formula; space group; system; theory; result; experiment
ZrRu3C; Pm-3m; at a pressure of 4 GPa; DFT (PBEsol); "unit-cell parameter a 4.028 Å; calculated density 10.32 g/cm^3; average distance from each atom to its closest neighbor 2.181 Å; d_min(Ru–first shell) 2.014 Å; longest center-to-vertex distance in the Ru coordination polyhedron 2.014 Å; ΔV/V -1.353 %"; -
TiWGe; P-62m; at a pressure of 12 GPa; r2SCAN meta-GGA; "unit-cell parameter a 6.925 Å; lattice constant c 3.223 Å; calculated density 11.33 g/cm^3; average distance from each atom to its closest neighbor 2.556 Å; d_min(W–first shell) 2.457 Å; longest center-to-vertex distance in the W coordination polyhedron 2.566 Å"; -
La2MnCoSi2; P-4m2; +2% isotropic strain within the (001) plane; DFT (PBE); "unit-cell parameter a 4.181 Å; lattice constant c 7.061 Å; calculated density 6.026 g/cm^3; average distance from each atom to its closest neighbor 2.593 Å; d_min(Mn–first shell) 2.377 Å; longest center-to-vertex distance in the Mn coordination polyhedron 2.377 Å"; -
Al (aluminum); -; -; DFT (PBE); "unit-cell parameter a 4.039 Å; calculated density 2.721 g/cm^3; average distance from each atom to its closest neighbor 2.856 Å; minimum nearest-neighbour distance for Al 2.856 Å"; a = 4.041 Å, density 2.7 g/cm³ (cast)
VTaO4; Cmc21; at a pressure of 5 GPa; DFT (PBEsol); "unit-cell parameter a 3.480 Å; cell length b 15.74 Å; lattice constant c 4.759 Å; calculated density 7.540 g/cm^3; average distance from each atom to its closest neighbor 1.937 Å; ⟨dNN⟩ (V site, 7-fold coordination) 2.092 Å"; -
SiGe3; P3m1; -1.5% isotropic strain within the (0001) plane; DFT-LDA; "unit-cell parameter a 3.862 Å; lattice constant c 12.94 Å; calculated density 4.888 g/cm^3; average distance from each atom to its closest neighbor 2.376 Å; d_min(Ge–first shell) 2.368 Å; longest center-to-vertex distance in the Ge coordination polyhedron 2.435 Å"; -
galena (lead(II) sulfide); -; -; DFT (PBE); "unit-cell parameter a 6.003 Å; calculated density 7.346 g/cm^3; average distance from each atom to its closest neighbor 3.002 Å; d_min(Pb–first shell) 3.002 Å; longest center-to-vertex distance in the Pb coordination polyhedron 3.002 Å"; a = 5.936 Å (cubic, 299 K), density 7.6 g/cm³ (galena)
Co2OS; P-6m2; at 5 GPa; DFT (PBEsol); "unit-cell parameter a 3.009 Å; lattice constant c 4.992 Å; calculated density 7.037 g/cm^3; average distance from each atom to its closest neighbor 2.138 Å; d_min(S–first shell) 2.136 Å; longest center-to-vertex distance in the S coordination polyhedron 2.136 Å"; -
TiNbMo4; P2/m; at a pressure of 1.5 GPa; r2SCAN meta-GGA; "unit-cell parameter a 2.794 Å; cell length b 4.445 Å; lattice constant c 7.691 Å; calculated density 9.119 g/cm^3; average distance from each atom to its closest neighbor 2.702 Å; d_min(Ti–first shell) 2.717 Å"; -
delafossite silver indium oxide; R-3m; -; r2SCAN meta-GGA; "unit-cell parameter a 3.290 Å; lattice constant c 18.96 Å; calculated density 7.138 g/cm^3; average distance from each atom to its closest neighbor 2.108 Å"; a = 3.277, c = 18.887 Å (3-layer polytype, powder XRD)
Cs3YBr6; Fm-3m; at 3 GPa; r2SCAN meta-GGA; "unit-cell parameter a 11.73 Å; calculated density 3.984 g/cm^3; average distance from each atom to its closest neighbor 3.041 Å; d_min(Cs–first shell) 3.156 Å; longest center-to-vertex distance in the Cs coordination polyhedron 4.152 Å; ΔV/V -13.72 %"; -
Sn2AsI; R-3m; -; DFT-LDA; "unit-cell parameter a 4.232 Å; lattice constant c 22.19 Å; calculated density 6.357 g/cm^3; average distance from each atom to its closest neighbor 2.967 Å; d_min(Sn–first shell) 2.855 Å; longest center-to-vertex distance in the Sn coordination polyhedron 2.855 Å"; -